Calculated properties

* GeHfMo [Pnma, No. 62], (100) surface, slab thickness = 10.4 Å: HISS+SOC electron work function 3.1 eV
* Al₃As₄Ga [I-42m, No. 121]: HSE06 theoretical widest DOS gap near the Fermi level EF 2.110 eV, theoretical HOMO-LUMO gap 2.110 eV [lab value: Ga0.25Al0.75As (alloy, F-43m): band gap 2.0 eV (300 K, indirect, Schottky barrier photoresponse)]
* Pb₃SSe₃Sn [Cm, No. 8], (010) surface, slab thickness = 4.2 Å: PBEsol ionisation energy 4.7 eV
* C₆Ge₅Si₃ [Cm, No. 8], Si-site As (site 3 of 3), 1-in-9 replacement: r2SCAN+SOC N(E) within ~0.4 eV of EF 0.141 states/eV per atom
* InIr₂Nb₂ [P4/mbm, No. 127], (100) surface, slab thickness = 11.5 Å: PBEsol theoretical energy gap 0.0 eV
* tungsten ditelluride [Pmn2₁, No. 31]: rev-vdW-DF2 heat of formation 0.0 eV atom⁻¹ [lab value: formation enthalpy -38 kJ/mol (single crystal, 298.15 K, fluorine combustion calorimetry)]
* Sc2Cu2Bi [P4/mbm], neutral Sc-on-Bi antisite, 30-atom cell: SG4 N(E) within ~0.4 eV of EF 0.697 states/eV per atom
* Al₄IrNiRh₂ [R-3m, No. 166], (10-10) surface, slab thickness = 6.0 Å: PBEsol electron work function 4.5 eV
* Fe₃PW₂ [P6₃/mmc, No. 194], neutral Fe-on-P antisite defect, calculated in a cell of 36 atoms: optPBE-vdW N(E) within ~0.4 eV of EF 1.168 states/eV per atom, spin polarization ratio near the Fermi energy -25.74 %, net spin magnetic moment per cell 25.17 μB, maximum local spin moment 1.402 μB
* LiO₃Ru [Pnma, No. 62], (100) surface, slab thickness = 10.3 Å: HSE06 theoretical energy gap 0.0 eV
* zinc oxide [Cm, No. 8]: rigid-ion Morse (force field) average volume per atom 12 Å³/atom [lab value: ZnO (P63mc): volume 11.90 Å³/atom (298 K, diffraction)]
* Fe₄NiPt₄ [I4/mmm, No. 139], (100) surface, slab thickness = 12.1 Å: r2SCAN electron work function 4.7 eV